Computed values

MnFeAs (space group P-62m), +1.5% biaxial strain in the (10-10) plane, other dimensions held
functional: PBE
remark: doubtful: the result may have an error that comes from the set-up or the analysis
mean nearest-neighbor separation: 2.447 Å

Li$_2$O$_6$PbTe (space group R3, No. 146)
functional: PBE
VRH shear modulus G: 64.03 GPa
polycrystalline Young's modulus (Hill): 158.6 GPa
C$_{11}$: 181.8 GPa
C$_{12}$: 52.91 GPa
C$_{13}$: 64.06 GPa

Al$_4$C$_2$Si (space group R3m, No. 160)
functional: PET-MAD-S 1.6 (machine-learned potential)
remark: doubtful: it relaxed to a cell whose proportions differ from the given one's by over 8%
atomic volume: 14 Å3/atom

Sn (space group Imma, No. 74), -3% biaxial strain in the (001) plane
functional: PBEsol
distance from Sn to its farthest first-shell neighbor: 3.446 Å
lattice strain Δd/d$_0$ of the (001) planes: 2.078 %

O$_4$ScTa (space group Cmmm, No. 65)
functional: PBE
remark: doubtful
m$_e$*: 0.86 m₀

high cristobalite (O$_2$Si), -1% biaxial strain in the (110) plane
functional: non-SCC DFTB (tight binding)
atomic volume: 16 Å3/atom
expt.: unstrained O2Si (Fd-3m): volume = 15.04 Å³/atom (diffraction)

Cd$_3$HgSe$_5$Zn (space group Cc, No. 9)
functional: rev-vdW-DF2+U
remark: doubtful: it includes the strain energy of another functional's geometry
total energy with respect to the Cm configuration with 33% unlike-atom pairs: -4.538 meV atom⁻¹

ordered TiGe$_{0.5}$Si$_{1.5}$ (space group C2, No. 5)
functional: PBEsol
smallest first-neighbour distance of titanium: 2.552 Å
distance from Ti to its farthest first-shell neighbor: 2.799 Å

MgO$_2$Sn (space group P4mm, No. 99), at 2 GPa
functional: LDA
atomic volume: 15 Å3/atom

CHf$_4$N$_4$V (space group R3m, No. 160)
functional: TPSS
D(E) averaged from about 0.2 eV below to about 0.2 eV above E$_F$: 0.460 states/eV per atom
spin polarization ratio near the Fermi energy: 37.84 %
maximum spin magnetic moment on a single atom: 1.183 μB

Cs2Ni2Cl3I3 (space group Cm), no spin
functional: vdW-DF
atomic volume: 35 Å3/atom

Ge$_2$Si$_2$Ti$_3$W (space group Pmm2, No. 25)
functional: PET-OMAD-S (machine-learned potential)
lowest zone-center optical phonon frequency (negative if imaginary): 102.3 1/cm

Co$_3$Fe$_2$Pt (space group Cmmm, No. 65)
functional: SCAN
D(E) averaged from about 0.2 eV below to about 0.2 eV above E$_F$: 0.641 states/eV per atom
spin polarization ratio near the Fermi energy: -63.79 %
maximum spin magnetic moment on a single atom: 2.945 μB

O$_6$RuSnSr$_2$ (space group I4/m, No. 87), -1% biaxial strain in the (100) plane
functional: PBE
remark: not the ground state
total magnetic moment per atom: 0.2 μ_B/atom

AgCrHfS$_4$ (space group P2/m, No. 10), +1.6% uniaxial strain along [100]
functional: PBEsol
distance from Hf to its farthest first-shell neighbor: 2.519 Å
strain averaged over the two transverse directions: -0.468 %

Br$_2$Fe (space group P4$_2$/mnm, No. 136)
functional: AM05
remark: not the ground state
total magnetic moment per atom: 1.3 μ_B/atom
expt.: Br2Fe (P-3m1): saturation moment per atom = 1.416 μB (in a saturating field, 4.2 K, magnetization above the metamagnetic transition at 3.15 T)

LN-type O$_3$SnZn
functional: HSE06@PBE
calculated bandgap energy: 3.0 eV
expt.: band gap = 3.4 eV

CdGeSb2Se5 (space group P3m1), +1% biaxial strain in the (0001) plane
functional: HSE06@PBE
remark: doubtful: the step to a band edge, which was taken from another method's bands, may not hold here
calculated direct band gap: 0.470 eV

ScAlN2 (space group Imma)
functional: LDA
formation energy per atom: -1.8 eV atom⁻¹

Sn3GeO8 (space group C2/m), +3% biaxial strain in the (001) plane
functional: PET-OMat-S (machine-learned potential)
strain energy per atom: 16.56 meV atom⁻¹
mean in-plane normal stress in the tension-positive convention: 7.351 GPa

CoO$_4$Sb (space group I-4m2, No. 119), +0.8% biaxial strain in the (100) plane
functional: SevenNet-l3i5 (machine-learned potential)
atomic volume: 13 Å3/atom

C$_4$NbTi$_3$ (space group P-43m, No. 215)
functional: r²SCAN+SOC
atomic volume: 13 Å3/atom

B6N5As (space group R32)
functional: rVV10
m$_e$*: 0.70 m₀

C$_2$SiTi (space group P3m1, No. 156), +1.5% biaxial strain in the (0001) plane
functional: PBEsol
remark: doubtful
static ε$_r$: 23